How well do first-principles methods describe NASICON-type Na4Fe2(PO4)3?

Volume
- experiment: 11.73 Å³/atom (293 K, diffraction)
- calculated, r2SCAN+U: 11.65 Å³/atom